First-principles data

compound  space group  system  functional  remark  ω_max(Γ) [cm⁻¹]  experiment
Ca3AlO  Pm-3m  +0.5% uniaxial strain along [110]  HSE06  doubtful: the k-mesh, or the interpolation on it, may be too coarse; without LO-TO splitting  284  -
tetragonal YZrSb  P4/nmm  -  HSE06  without LO-TO splitting  240  -
rhombohedral Ba2NF  R-3m  -  PBEsol  without LO-TO splitting  389  -
cubic Sr3PBr3  Pm-3m  -  PBEsol  without LO-TO splitting  192  -
Si  Ia-3  -1.5% uniaxial strain along [001]  GFN1-xTB (tight binding)  without LO-TO splitting  398  unstrained Si (Fd-3m): highest zone-centre phonon = 520 cm⁻¹ (Raman scattering)
InGaZnO4  R3m  +1.5% uniaxial strain along [1-100]  PBEsol  without LO-TO splitting  626  -
hexagonal W2N (ditungsten nitride)  P6_3/mmc  +4.5% (10-10) biaxial strain  PET-MAD-S 1.6 (machine-learned potential)  without LO-TO splitting  511  -
orthorhombic Ba2SrS3  Immm  -  SOGGA11  without LO-TO splitting  183  -
LaYMo2N6  Amm2  -  PBEsol  without LO-TO splitting  926  -
orthorhombic SnZn4S5  Imm2  lattice fixed to that of SnZn4Se5  r2SCAN  doubtful: the cells may differ in a second way, such as a distortion that only some of them made, so their differences needn't come from the stated change; without LO-TO splitting  288  -
hexagonal ordered YNiGe0.5Si0.5  P-6m2  -  PET-OMat-S (machine-learned potential)  without LO-TO splitting  309  -
monoclinic ordered Cd0.75Zn0.25Se0.75Te0.25  Pm  biaxially strained by -2.4% in the (010) plane, cell otherwise fixed  PET-MAD-S 1.6 (machine-learned potential)  without LO-TO splitting  226  -
cubic ScHfRuFe  F-43m  -  MACE-MPA-0 (machine-learned potential)  without LO-TO splitting  236  -
orthorhombic CO2 (carbon dioxide)  Pnma  3 GPa  PET-OMAD-S+D3(BJ) (machine-learned potential)  without LO-TO splitting  2401  CO2 (alpha-CO2 (cubic), Pa-3): highest zone-centre phonon = 2344 cm⁻¹ (film, 65 K, infrared transmission spectroscopy)
tetragonal ordered Ba0.5Sr1.5Zn  P4mm  uniaxial [001] strain of +2%  SevenNet-0 (machine-learned potential)  without LO-TO splitting  106  -
orthorhombic Ba2PbF6  Immm  -0.8% (010) biaxial strain  r2SCAN  without LO-TO splitting  313  -
orthorhombic Cs2VI3F  Immm  uniaxial [010] strain of +3%  HSE06  without LO-TO splitting  262  -
monoclinic MgPbCdSnTe4  P2/m  -  MACE-MPA-0 (machine-learned potential)  without LO-TO splitting  163  -
tetragonal ordered In0.4Ga0.4Al0.2As  I-4m2  +0.8% (001) biaxial strain  HSE06  without LO-TO splitting  364  -
orthorhombic NiCuAl  Cmcm  +1.2% (010) biaxial strain  PBEsol  without LO-TO splitting  344  -
trigonal Ru2NiAl3  P-3m1  -  optB88-vdW  without LO-TO splitting  339  -
trigonal Y2ZrN3  P-3m1  16 GPa  HSE06  without LO-TO splitting  571  -
rhombohedral RbB2NbO6  R-3  lattice fixed to that of KB2NbO6  PBEsol  without LO-TO splitting  1239  -
tetragonal CdO (cadmium(II) oxide)  I4/m  uniaxial [100] strain of +2.4%  HSE06  without LO-TO splitting  558  unstrained CdO (rocksalt, Fm-3m): highest zone-centre phonon = 262 cm⁻¹ (infrared measurements)